beta-Cu2HgI4 in I-42m, tetragonal, uniaxial [001] strain of -1.5%
functional: TM
volume per atom: 31.5 Å³/atom
experimental value: unstrained Cu2HgI4 (I-42m): volume 32.45 Å³/atom (diffraction)

LuCo2Ge2 in I4/mmm, tetragonal, uniaxial [001] strain of -3%
functional: MACE-MPA-0 (machine-learned potential)
energy difference ΔE with respect to the unstrained lattice: 5.832 meV atom⁻¹
uniaxial stress σ (positive in tension): -3.976 GPa

Cs4H2ClBr in P2/m, at 6 GPa
functional: MN15
calculated minimum vertical band gap: 4.752 eV

MgZn4O5 in I-4m2, tetragonal
functional: vdW-DF2
volume per atom: 12.9 Å³/atom

GaAsSe4 in P-42c
functional: EV93
ε_∞ (isotropic average): 6.217
mean long-wavelength refractive index: 2.493

CdHg4STe4 in Imm2, orthorhombic
functional: r²SCAN
volume per atom: 33.3 Å³/atom

CaZn4S4Se in R3m
functional: GGA-PBEsol
electron effective mass m*: 0.17 m0

Sc2InS in R-3m
functional: GGA-PBEsol
resistivity ρ at 300 K: 23.9 uOhm cm

rhombohedral MoS2, uniaxially strained by +2% along [1-100], zero transverse strain
functional: GFN1-xTB (tight binding)
remark: doubtful: it relaxed to a cell whose proportions differ from the given one's by over 8%
energy difference ΔE with respect to the unstrained lattice: 3.195 meV atom⁻¹
uniaxial stress σ (positive in tension): 2.810 GPa

InTaO4 in Cmmm, orthorhombic, under biaxial strain of +3% in the (001) plane
functional: PET-OMAD-S+D3(BJ) (machine-learned potential)
volume per atom: 12.7 Å³/atom
experimental value: unstrained InTaO4 (P2/c): volume 11.98 Å³/atom (diffraction)

TiAg2In in P4mm, tetragonal
functional: PET-OMAD-S (machine-learned potential)
remark: without LO-TO splitting
top zone-centre optical mode: 222 cm⁻¹

Si7Ge9 in P3m1, trigonal, uniaxial [0001] strain of +0.8%
functional: HSE
calculated minimum vertical band gap: 0.989 eV
energy difference ΔE with respect to the unstrained lattice: 0.825 meV atom⁻¹
uniaxial stress σ (positive in tension): 1.520 GPa

RbAuS2 in Pmmm, orthorhombic
functional: MGGAC
calculated minimum vertical band gap: 1.601 eV

NiCuTe in F-43m, cubic
functional: r²SCAN
softest optical mode frequency at q = 0 (negative if unstable): 117.4 cm⁻¹

CaAg2Ge2 in I4/mmm, tetragonal, uniaxial [110] strain of -2%
functional: HSE
calculated VBM–CBM gap: 0.00 eV

Hg2Cd2Se2TeS in P1, triclinic
functional: HISS
calculated VBM–CBM gap: 1.10 eV